{"formula": "HfRuPtSi2", "sg": "I-4m2", "xc": "PBEsol", "elastic constant C33 [GPa]": 375.8, "elastic constant C44 [GPa]": 72.28, "Drude plasma energy (mean over directions) [eV]": 5.002, "Drude plasma energy (in the basal plane) [eV]": 4.388, "Drude plasma energy (along c) [eV]": 6.045, "resistivity times mean free path, ρλ (mean over directions) [10⁻¹⁶ Ω m²]": 13.12}
{"formula": "tetragonal As2 B1 Ga1", "sg": "P-4m2", "xc": "r2SCAN", "volume [Å³/atom]": 18.0}
{"formula": "orthorhombic Al3 P1 Sb2", "sg": "Imm2", "xc": "LDA", "formation energy [eV/atom]": -0.27}
{"formula": "tetragonal B2 N1 P1", "sg": "P-4m2", "case": "+1% [001] uniaxial strain", "xc": "PBEsol", "shear modulus (Hill average) [GPa]": 212.5, "Young's modulus (Hill average) [GPa]": 485.4, "elastic constant C11 [GPa]": 513.3, "elastic constant C12 [GPa]": 36.98, "elastic constant C13 [GPa]": 108.7}
{"formula": "hexagonal Pd1 Se1", "sg": "P63/mmc", "xc": "r2SCAN", "resistivity from phonons at 300 K (in the basal plane) [μΩ cm]": 52.31, "resistivity from phonons at 300 K (along c) [μΩ cm]": 30.07, "electron-phonon coupling constant λ": 0.834, "electrons' mean free path at 300 K [nm]": 4.080}
{"formula": "tetragonal Al1 N3 Sc2", "sg": "I4/mmm", "case": "+1.5% [001] uniaxial strain", "xc": "revPBE", "computed band gap [eV]": 0.39}
{"formula": "BN", "sg": "F-43m", "case": "at 4 GPa", "xc": "LDA", "computed smallest direct gap [eV]": 8.763, "lab value": "BN (hexagonal (layered), P63/mmc): smallest direct gap 6.42 eV (film, 300 K, photocurrent excitation spectroscopy)"}
{"formula": "L12 ScAl3", "case": "at p = 20 GPa", "xc": "PBEsol", "volume [Å³/atom]": 14.4}